Mg3Pb3Se5Te (P3m1)
functional: PET-OMAD-S (machine-learned potential)
remark: without LO-TO splitting
top optical phonon: 289 cm⁻¹

NiAlGe (F4̄3m), at a pressure of 16 GPa
functional: GGA-PBEsol
remark: without LO-TO splitting
top optical phonon: 350 cm⁻¹

KLiGeF₆ (P312)
functional: PET-MAD-S 1.6 (machine-learned potential)
remark: without LO-TO splitting
top optical phonon: 606 cm⁻¹

Hf₂V₃Mn (R3̄m)
functional: optPBE-vdW
remark: without LO-TO splitting
top optical phonon: 316 cm⁻¹

YAuSn (P6₃mc)
functional: SevenNet-l3i5 (machine-learned potential)
remark: without LO-TO splitting
top optical phonon: 148 cm⁻¹

Mg2ZnI6 (C2/m), on the lattice of Mg2CdI6
functional: r2SCAN+D3(BJ)
remark: without LO-TO splitting
top optical phonon: 243 cm⁻¹

ScCu₂In₃ (P6/mmm)
functional: HSE
remark: without LO-TO splitting
top optical phonon: 247 cm⁻¹

LaNbO4 (I41/a), -0.8% biaxial strain in the (001) plane
functional: r²SCAN
remark: without LO-TO splitting
top optical phonon: 813 cm⁻¹
expt.: unstrained LaNbO4 (monoclinic fergusonite, C2/c): highest zone-centre phonon 803.4 cm⁻¹ (powder, 300 K, Raman spectroscopy)

Pt₄Zn₃Al (I4/mmm)
functional: SevenNet-l3i5 (machine-learned potential)
remark: without LO-TO splitting
top optical phonon: 276 cm⁻¹

HfNi₅ (Cmmm), (100)-plane biaxial strain: +3%
functional: PET-OMAD-S (machine-learned potential)
remark: without LO-TO splitting
top optical phonon: 253 cm⁻¹

LaRh₂Si₂N (I4/mmm)
functional: MACE-MPA-0 (machine-learned potential)
remark: without LO-TO splitting
top optical phonon: 719 cm⁻¹

AgCu7 (P4/mmm)
functional: EAM (force field)
remark: without LO-TO splitting
top optical phonon: 260 cm⁻¹

Ga4AlSb5 (I-4)
functional: GGA-PBEsol
remark: without LO-TO splitting
top optical phonon: 301 cm⁻¹

Ti₂Ni₃ (C2/m), at the lattice parameters of Ti₂Pt₃
functional: r²SCAN
remark: without LO-TO splitting
top optical phonon: 208 cm⁻¹

Cu3Au-type MnNi₃, (001)-plane biaxial strain: -0.8%
functional: r²SCAN
remark: without LO-TO splitting
top optical phonon: 305 cm⁻¹

ZrCuAl₅ (P4/mmm)
functional: GGA-PBEsol
remark: without LO-TO splitting
top optical phonon: 339 cm⁻¹

GePTe₃ (R3̄)
functional: vdW-DF3-opt2
remark: without LO-TO splitting
top optical phonon: 282 cm⁻¹

Rb₂MgGeTe₄ (I4̄2m)
functional: PET-OMAD-S (machine-learned potential)
remark: without LO-TO splitting
top optical phonon: 263 cm⁻¹

CsRb2LiF4 (Imm2)
functional: r²SCAN
remark: without LO-TO splitting
top optical phonon: 384 cm⁻¹

Fr3CsBr4I4 (Amm2)
functional: HSE
remark: without LO-TO splitting
top optical phonon: 214 cm⁻¹

AuSnSb (P3m1), at a pressure of 1.5 GPa
functional: r²SCAN
remark: without LO-TO splitting
top optical phonon: 129 cm⁻¹

Ga₃AlNP₃ (Pmm2)
functional: r²SCAN
remark: without LO-TO splitting
top optical phonon: 509 cm⁻¹

hafnium trisulphide (P2₁/m)
functional: PET-OMat-S+D3(BJ) (machine-learned potential)
remark: without LO-TO splitting
top optical phonon: 520 cm⁻¹
expt.: highest zone-centre phonon 524 cm⁻¹ (298 K, Ag mode, Raman)

Ni4Ag (R-3m)
functional: r²SCAN
remark: without LO-TO splitting
top optical phonon: 282 cm⁻¹